Ni7Co2Fe3 (No. 25), +2.4% biaxial strain in the (001) plane by PBEsol => net spin moment 1.33 μB per atom
CaZnSeTe (R3m) by PBEsol => electron band mass 0.28 m_0
MnZn (No. 221) by PBE => volume per atom 13.4 Å^3/atom [experimental value: volume 14.47 Å³/atom (diffraction)]
Bi3Al3N8 (No. 174), at 15 GPa by LDA => volume per atom 12.8 Å^3/atom
Al2CS (No. 160), +1% uniaxial strain along [1-100] by PET-OMAD-S (machine-learned potential) => lowest q = 0 optical phonon frequency ν_opt (minus sign if imaginary) 140.3 cm^-1
ZnS (No. 186), at 12 GPa, started as wurtzite by PBEsol => crystal density 4.728 g/cc, mean distance to the closest neighbouring atom 2.231 Å, smallest separation between any zinc atom and another atom 2.231 Å [experimental value: ZnS (wurtzite 2H, P63mc) at ambient pressure: density 4.09 g/cm³ (X-ray density)]
TiCo (No. 221) by PBEsol => volume per atom 12.6 Å^3/atom
Ni2LaBaO6 (No. 123) by PBE => computed electronic band gap 0.00 eV
Al5NiCo4 (No. 83), -2.4% biaxial strain in the (001) plane by PW91 => net spin moment 0.10 μB per atom
ordered W0.5Mo0.5PI (No. 187) by PBE+D3(BJ) => volume per atom 19.7 Å^3/atom
Mg2CdZn2O5 (R3m), +3% uniaxial strain along [0001], other dimensions held by PBEsol => electron band mass 0.18 m_0
SnPbBr6 (No. 146) by PBEsol+D3(BJ) => computed smallest valence-to-conduction band gap at the same k-point 1.643 eV